{"formula": "Mn2HfSe4", "sg": "Pbam", "xc": "r2SCAN+rVV10", "calculated minimum vertical gap between the valence and conduction bands [eV]": 0.73}
{"formula": "beta-Si3N4", "sg": "P6_3/m", "xc": "diffusion Monte Carlo on cohesion (with LDA's fixed nodes)", "DMC atomization energy per atom [eV atom⁻¹]": 6.11, "observed": "Si3N4 (hexagonal): cohesive energy 5.93 eV per atom (atomization energy from thermochemical data at 298 K)"}
{"formula": "Pd9Pb", "sg": "P4/mmm", "xc": "r2SCAN", "enthalpy of formation [eV atom⁻¹]": -0.11}
{"formula": "LaFe4Si2", "sg": "R-3m", "xc": "r2SCAN", "remark": "the magnetic order is undecided", "maximum magnetic moment on an individual atom [Bohr magnetons]": 2.77, "spontaneous magnetization [T]": 0.30, "absolute value of the spin polarization at EF [%]": 20, "energy of the lowest non-ferromagnetic order relative to the ferromagnetic state [meV per magnetic atom]": 0.0}
{"formula": "BaSrTiF6", "sg": "C2/m", "xc": "r2SCAN+U", "density ρ [g/cc]": 4.59, "E_compound − E_competing phases [meV/atom]": 71}
{"formula": "NiAl3O5", "sg": "P2/m", "case": "double counting: following, bands: r2scan, kelvin: 600", "xc": "r2SCAN+DMFT at 600 K, paramagnetic", "DMFT band gap in the paramagnetic phase [eV]": 0.0}
{"formula": "PtVSbS6", "sg": "C2/m", "xc": "r2SCAN+rVV10", "density ρ [g/cc]": 4.97, "E_compound − E_competing phases [meV/atom]": 99, "cohesive energy (E_coh) [eV atom⁻¹]": 4.09, "DOS at EF [per eV per atom]": 0.30}
{"formula": "NbPd3Te3", "sg": "Pmmn", "xc": "r2SCAN+rVV10", "net spin moment [Bohr magnetons per atom]": 0.00}
{"formula": "Cr4HfTe5", "sg": "P-6m2", "xc": "r2SCAN", "V/N [Å³ per atom]": 23.8}
{"formula": "Cr6PdGa4", "sg": "P4/mmm", "xc": "PBEsol", "enthalpy of formation [eV atom⁻¹]": -0.16}
{"formula": "SrCaRuH6", "sg": "F-43m", "xc": "r2SCAN", "G-modulus [GPa]": 38, "Young's modulus (Y) [GPa]": 92}
{"formula": "Ti4MnN2(023) slab", "sg": "Cmcm", "xc": "r2SCAN", "surface formation energy [J/m2]": 2.08}
{"formula": "W6Ge", "sg": "C2/m", "xc": "r2SCAN", "V/N [Å³ per atom]": 16.6}
{"formula": "In2SiTe5", "sg": "Imm2", "xc": "r2SCAN+rVV10", "density ρ [g/cc]": 5.44, "E_compound − E_competing phases [meV/atom]": 59, "cohesive energy (E_coh) [eV atom⁻¹]": 3.09}
{"formula": "HoOBr", "sg": "P4/nmm", "xc": "DD-r2SCANH", "remark": "4f levels left out", "difference between the lowest direct and fundamental band gaps (E_dir − Eg) in DD-r2SCANH [eV]": 0.00}
{"formula": "MnCuPo2", "sg": "P4/nmm", "xc": "r2SCAN", "net spin moment [Bohr magnetons per atom]": 0.00}
{"formula": "spinel CuV2S4", "xc": "r2SCAN+rVV10", "enthalpy of formation [eV atom⁻¹]": -1.01}
{"formula": "FePO4", "sg": "I-4", "xc": "r2SCAN+U", "V/N [Å³ per atom]": 16.6, "observed": "FePO4 (P3121): volume 13.73 Å³/atom (diffraction)"}
{"formula": "Ag2MnSe3S", "sg": "Pmn2_1", "xc": "r2SCAN+rVV10", "remark": "the magnetic order is undecided", "net spin moment [Bohr magnetons per atom]": 0.00}
{"formula": "MoF4", "sg": "P6_3/m", "xc": "r2SCAN+U+rVV10", "V/N [Å³ per atom]": 15.2}
{"formula": "Y2NbS5", "sg": "Pnma", "case": "no spin", "xc": "r2SCAN+rVV10", "enthalpy of formation [eV atom⁻¹]": -1.90}
{"formula": "Li5Mn7O16", "sg": "P2/m", "xc": "r2SCAN+U", "V/N [Å³ per atom]": 9.7}
{"formula": "Sc2GeS5", "sg": "Imm2", "xc": "r2SCAN+rVV10", "density ρ [g/cc]": 3.13, "E_compound − E_competing phases [meV/atom]": 27, "cohesive energy (E_coh) [eV atom⁻¹]": 4.99}
{"formula": "Ti2Si5", "sg": "Cmcm", "xc": "r2SCAN", "density ρ [g/cc]": 3.51, "E_compound − E_competing phases [meV/atom]": 186, "cohesive energy (E_coh) [eV atom⁻¹]": 4.95, "DOS at EF [per eV per atom]": 0.60}